Ti3Bi4O12 (space group I4/mmm) by DFT-PBEsol → volume 12.4 Å³/atom; vs experiment: Ti3Bi4O12 (Fmmm): volume 12.97 Å³/atom (diffraction)
CdNa2GeO4 (space group I-4) by DD-RSH-CAM → calculated band gap 5.67 eV
elpasolite BiAgCs2Br6, +2.4% biaxial strain in the (001) plane by DFT (LDA) → mean electron mass 0.27 m_e
Ag3Ni4Co (space group P4mm) by EAM (force field) → shear modulus (Hill average) 39.30 GPa, Young's modulus (Hill average) 106.4 GPa, Poisson's ratio (Hill average) 0.353, longitudinal speed of sound in a polycrystal 4.295 km/s, transverse speed of sound in a polycrystal 2.046 km/s, elastic Debye temperature 286.7 K
TaSrNO2 (space group P4mm) by HISS+SOC → elastic Debye temperature 484.6 K
PtCo3Al4 (space group Im-3m) by hybrid DFT (HSE06) → calculated band gap 0.00 eV
B5AlN4Sb2 (space group R3) by DFT (r2SCAN) → volume 11.0 Å³/atom
Cu2Fe (space group Fmmm), +1.5% biaxial strain in the (001) plane by GAM (remark: not the ground state) → net moment 0.00 μB/atom
PtO (space group Fm-3m) by hybrid DFT (HSE06) → calculated band gap 0.00 eV; vs experiment: PtO (phase not stated): band gap 1.3 eV (anodic passive film on the metal)
In3AgP2Se2 (space group P-4m2) by hybrid DFT (HSE06) (remark: doubtful: it includes the strain energy of another functional's geometry) → energy of formation -0.43 eV/atom
SnHf3Se3Te5 (space group P3m1), at 3 GPa by rev-vdW-DF2 → volume 26.3 Å³/atom
Ni2LiAs2 (space group I4/mmm) by DFT-PBEsol → volume 15.0 Å³/atom
LiCd2GaS4 (space group I-4), +4.5% biaxial strain in the (001) plane by hybrid DFT (HSE06) → strain normal to the (001) plane -5.918 %
Ga2Sr3S6 (space group I4/mmm) by vdW-DF → volume 25.8 Å³/atom
Y6As2SbBi3 (space group C2/m), at 2 GPa by vdW-DF2 → density of states within about 0.4 eV of the Fermi level 0.159 states/eV per atom
Ru6Rh4CuNi (space group P3m1) by PET-OMat-S (machine-learned potential) → energy of formation 0.05 eV/atom